{"compound": "TlCuO", "space_group": "I-4m2, No. 119", "method": "r2SCAN", "V/N [Å³/atom]": 19.0}
{"compound": "U2Cu4As5", "space_group": "I4/mmm, No. 139", "method": "r2SCAN", "V/N [Å³/atom]": 17.9}
{"compound": "K4Fe4(PO4)5", "space_group": "Cc", "method": "r2SCAN+U", "V/N [Å³/atom]": 13.7}
{"compound": "Cs2LiAmBr6", "space_group": "Fm-3m", "method": "r2SCAN+rVV10", "V/N [Å³/atom]": 33.9}
{"compound": "Tl2Ag2PtO6", "space_group": "C2/m, No. 12", "method": "r2SCAN", "V/N [Å³/atom]": 16.1}
{"compound": "Tl3UNp2S6", "space_group": "C2/m", "method": "r2SCAN+rVV10", "V/N [Å³/atom]": 27.1}
{"compound": "Sr3Ga2Al4", "space_group": "C2/m, No. 12", "method": "r2SCAN", "V/N [Å³/atom]": 25.7}
{"compound": "Cd3Al2Si3O12 garnet", "method": "r2SCAN", "V/N [Å³/atom]": 10.3, "expt.": "volume 10.16 Å³/atom (diffraction)"}
{"compound": "Na2NpSnSe4", "space_group": "P2/m, No. 10", "method": "r2SCAN+rVV10", "V/N [Å³/atom]": 26.1}
{"compound": "Ti3C2S", "space_group": "P6_3/mmc, No. 194", "method": "r2SCAN", "V/N [Å³/atom]": 11.7}
{"compound": "MnPt12Sn3", "space_group": "P4/mmm", "method": "r2SCAN", "V/N [Å³/atom]": 16.0}
{"compound": "La5In3O", "space_group": "I4/mcm, No. 140", "method": "r2SCAN", "V/N [Å³/atom]": 30.9}
{"compound": "Ag2ZrSe3", "space_group": "P1, No. 1", "method": "r2SCAN", "V/N [Å³/atom]": 23.1}
{"compound": "FeRh2Ir", "space_group": "I-4m2", "method": "r2SCAN", "V/N [Å³/atom]": 13.5}
{"compound": "RbUCl6", "space_group": "R-3m", "method": "r2SCAN+U", "V/N [Å³/atom]": 32.3}
{"compound": "Ba2HfTaS6", "space_group": "R-3m, No. 166", "method": "r2SCAN", "V/N [Å³/atom]": 24.3}